Calculated properties

monoclinic LaY7O12(011) surface (space group #15) was studied in r²SCAN, where its surface energy per unit area equals 1.00 J m-2.
Within r²SCAN, trigonal Mn2Co5Ir13 (space group #156) is found to have a shear modulus of 144 GPa and a modulus of elasticity of 368 GPa.
Within HSE, orthorhombic MnZrN2 (space group #62) is found to have a calculated energy band gap of 1.86 eV.
orthorhombic Hf3Si4AsTe (space group #63) was studied in r²SCAN, where its density equals 8.66 g cm⁻³, its cohesive energy of the solid equals 5.45 eV/atom and its DOS at the Fermi level equals 0.215 per eV per atom.
Within B3LYP, triclinic Ba16AcSn15O47F (space group #1) is found to have an E_hull (compound itself excluded from the hull) of 41 meV per atom.
trigonal K4TlVMo2O12 (space group #147) was studied in HSE, where its calculated direct band gap equals 3.96 eV.
rhombohedral LiSrCaAlSbSe2 (space group #166) was studied in r²SCAN, where its V/N equals 26.5 Å^3/atom.
monoclinic Li2TlMgSbSe4 (space group #8) was studied in G0W0 with spin-orbit coupling, where its calculated energy band gap equals 1.21 eV.
cubic CuAu3(111) surface (space group #217) was studied in r²SCAN, where its surface energy per unit area equals 0.98 J m-2.
Within HSE, monoclinic Cu3Si2AsSe4 (space group #8) is found to have a calculated direct band gap of 0.46 eV, a calculated band gap in the presence of spin-orbit coupling of 0.40 eV, a density of 5.05 g cm⁻³ and an E_hull (compound itself excluded from the hull) of 13 meV per atom.
Within r²SCAN, the (001) surface of RbRh2HgSn5 (space group I4/mcm) is found to have a WF of 2.85 eV.
When V2O5 (Pmmn) is measured, the density is 3.36 g/cm³ (293 K). α-V2O5 (space group #59) was studied in r²SCAN+D4, where its density equals 3.46 g cm⁻³ and its E_hull (compound itself excluded from the hull) equals 14 meV per atom.
Within HSE, Zr4O4Se3S (space group R3) is found to have a calculated direct band gap of 3.68 eV and a calculated band gap in the presence of spin-orbit coupling of 2.93 eV.
Within r²SCAN, trigonal HfC3(0001) surface (space group #147) (remark: on (0001), nearest to C) is found to have an energy barrier for dissociating gaseous H2O on the surface (r²SCAN) of 2.44 eV, a r²SCAN barrier height ΔE‡ for dissociating adsorbed H2O of 2.54 eV and a DFT-r2SCAN transition-state energy for bond cleavage in H2O of 2.44 eV.
Within r²SCAN, cubic CaNi4In (space group #216) is found to have a shear modulus of 56 GPa and a modulus of elasticity of 147 GPa.
In experiments on Ba2MgB6O12 (R-3), the optical gap is 6.97 eV (single crystal, UV transmission cut-off). Within HSE, rhombohedral Ba2MgB6O12 (space group #148) is found to have a calculated direct band gap of 7.55 eV and a calculated band gap in the presence of spin-orbit coupling of 7.19 eV.
orthorhombic ordered In0.5Ga0.5As(100) surface (space group #29) was studied in r²SCAN+rVV10, where its surface energy per unit area equals 0.84 J m-2.
Within the study of a defect in HSE06 (with r²SCAN's lattice and size correction), a substitutional F impurity at the O site in triclinic Na2Cr2O7 (space group #2) is found to have a deepest defect transition level measured from the nearer of the VBM and CBM (HSE06) of 1.57 eV and an EC − ED of the dopant (HSE06) of 2.61 eV.
Ta3Ge (space group I-4) was studied in r²SCAN, where its formation energy from the elements equals -0.31 eV/atom.
Within HSE, triclinic KMg2RhSb3O11(OH) (space group #2) is found to have a calculated direct band gap of 3.09 eV.
orthorhombic MoGe2(102) surface (space group #62) (slab: large) was studied in r²SCAN, where its energy of hydrogen adsorption with the regularized-restored SCAN (r²SCAN) functional equals -0.14 eV, its energy of sulfur adsorption with the regularized-restored SCAN (r²SCAN) functional equals -2.03 eV and its r2SCAN-calculated ΔΔE_ads(H − S) equals 1.89 eV.
Within r²SCAN, cubic Nb6CuTe(210) surface (space group #200) is found to have a surface energy per unit area of 1.94 J m-2.
In experiments on LaOBr (PbFCl type, P4/nmm), the density is 6.11 g/cm³ (X-ray density from lattice constants, X-ray diffraction). LaOBr (space group I4/mmm) was studied in r²SCAN, where its density equals 4.69 g cm⁻³, its E_hull (compound itself excluded from the hull) equals 23 meV per atom and its cohesive energy of the solid equals 5.97 eV/atom.
orthorhombic ScMnB4 (space group #65) was studied in r²SCAN, where its formation energy from the elements equals -0.71 eV/atom.
Within r²SCAN, SmAg7Mn7ScF48 (space group P1) (remark: 4f levels left out) is found to have a calculated energy band gap of 0.70 eV.
Within r²SCAN, monoclinic Y2Ta2WGe4 (space group #14) is found to have a formation energy from the elements of -0.61 eV/atom.
hexagonal Mn2GaN (space group #194) was studied in SCAN, where its V/N equals 11.7 Å^3/atom.
trigonal VAlB3 (space group #164) was studied in r²SCAN, where its shear modulus equals 105 GPa and its modulus of elasticity equals 260 GPa.
Within r²SCAN, hexagonal InHf4N3 (space group #194) is found to have an incompressibility of 198 GPa.
Within r²SCAN, the (01-11) surface of Pt3AgSn4 (space group P-3m1) is found to have a WF of 4.39 eV.
CaLaAlGeN4 (space group P21) was studied in HSE, where its calculated direct band gap equals 4.13 eV, its calculated band gap in the presence of spin-orbit coupling equals 3.88 eV, its density equals 5.14 g cm⁻³ and its E_hull (compound itself excluded from the hull) equals 88 meV per atom.
orthorhombic ordered In0.25Al0.75Sb (space group #26) was studied in r²SCAN, where its shear modulus equals 29 GPa and its modulus of elasticity equals 74 GPa.